DFT results

Au1 Cd1 (P-6m2) / PBE (remark: doubtful: it includes the strain energy of another functional's geometry) / formation energy from the elements: -0.1 eV atom⁻¹ [experimental value: Au1 Cd1 (phase not stated): formation enthalpy = -9.28 kcal/mol, or -0.201 eV/atom (298.15 K)]
Pa4S7O (P-43m) / PBEsol / formation energy from the elements: -1.8 eV atom⁻¹
Ge2 Hf1 Si4 Ta2 (C222) / PET-OMat-S (machine-learned potential) / formation energy from the elements: -0.4 eV atom⁻¹
auricupride (AuCu3) / rSCAN (remark: doubtful: it includes the strain energy of another functional's geometry) / formation energy from the elements: 0.0 eV atom⁻¹ [experimental value: formation enthalpy = -29 kJ/mol (320 K)]
C2 Mo1 Si1 (P3m1) / r²SCAN / formation energy from the elements: 0.1 eV atom⁻¹
Al1 Ga3 P4 (Amm2) / r²SCAN / formation energy from the elements: -0.6 eV atom⁻¹
Sn2PbSiGe4 (Pm) / PBEsol / formation energy from the elements: 0.2 eV atom⁻¹
S5 Se3 Sn2 Zr2 (Pm) / PBE+D3(BJ) / formation energy from the elements: -1.0 eV atom⁻¹
Lu3 N5 Sc2 (R-3m) / AM05 (remark: doubtful: it includes the strain energy of another functional's geometry) / formation energy from the elements: -1.9 eV atom⁻¹
Al4 Mo1 Ti1 (C2/m) / optB88-vdW (remark: doubtful: it includes the strain energy of another functional's geometry) / formation energy from the elements: -0.3 eV atom⁻¹
Al1 Bi2 Ga1 (P3m1) / r²SCAN / formation energy from the elements: 0.0 eV atom⁻¹
O7 Ta1 Y3 (Cmcm) / PBE / formation energy from the elements: -3.4 eV atom⁻¹